DFT results

CSeZr2 (R-3m, No. 166)
functional: PBEsol
volume per atom: 16.2 A^3/atom

FeNi (P-6m2, No. 187)
functional: PET-OMat-S (machine-learned potential)
volume per atom: 10.4 A^3/atom
expt.: FeNi (P4/mmm): volume 11.49 Å³/atom (diffraction)

MnZnTe2 (R3m)
functional: PET-OMat-S (machine-learned potential)
remark: not the ground state
volume per atom: 30.9 A^3/atom

CdMgO4Zn2 (Amm2, No. 38)
functional: MACE-MPA-0 (machine-learned potential)
volume per atom: 14.1 A^3/atom

BrI11Mg4Pb2 (Pm, No. 6)
functional: PET-OMat-S+D3(BJ) (machine-learned potential)
volume per atom: 35.3 A^3/atom

wurtzite magnesium selenide
functional: r²SCAN
volume per atom: 26.2 A^3/atom

alpha-cristobalite silica (P43212, No. 96)
functional: PBEsol
volume per atom: 14.8 A^3/atom
expt.: volume 14.40 Å³/atom (338 K, diffraction)

Mo3CoB3 (Cmcm)
functional: r²SCAN
volume per atom: 10.2 A^3/atom

zinc-blende GeSn
functional: LDA
volume per atom: 27.6 A^3/atom

IrNiGe2 (Pmn21)
functional: MACE-MPA-0 (machine-learned potential)
volume per atom: 14.9 A^3/atom

L10 FePd (P4/mmm)
functional: PBEsol
volume per atom: 13.2 A^3/atom

CsKNb2O6 (P4/mmm)
functional: r²SCAN
volume per atom: 13.4 A^3/atom

HfPtS4 (P2/m, No. 10)
functional: optB88-vdW
volume per atom: 21.0 A^3/atom

YNiRh4 (Cmmm)
functional: PBE
volume per atom: 16.5 A^3/atom

AlGa3O6 (R3, No. 146)
functional: PBEsol
volume per atom: 9.4 A^3/atom

HZO (HfZrO4) (I41/a, No. 88)
functional: SevenNet-0 (machine-learned potential)
volume per atom: 11.5 A^3/atom

AuK2ORb (P4/mmm, No. 123)
functional: LAK
volume per atom: 30.7 A^3/atom

SrGaGeH (P3m1)
functional: SevenNet-0+D3(BJ) (machine-learned potential)
volume per atom: 18.7 A^3/atom

As2BaNi2 (C2/m, No. 12)
functional: PBE
volume per atom: 20.5 A^3/atom

zinc-blende GaN (F-43m)
functional: SevenNet-0 (machine-learned potential)
volume per atom: 11.7 A^3/atom
expt.: GaN (P63mc): volume 11.52 Å³/atom (diffraction)

AsNbPTa (Imm2, No. 44)
functional: PET-OMAD-S (machine-learned potential)
volume per atom: 16.3 A^3/atom

In2GaAlS6 (R3)
functional: r²SCAN
volume per atom: 19.9 A^3/atom

InO6Sc2Y (R3, No. 146)
functional: r²SCAN
volume per atom: 12.6 A^3/atom

AlAs2Ga (P3m1, No. 156)
functional: PET-OMAD-S+D3(BJ) (machine-learned potential)
volume per atom: 22.1 A^3/atom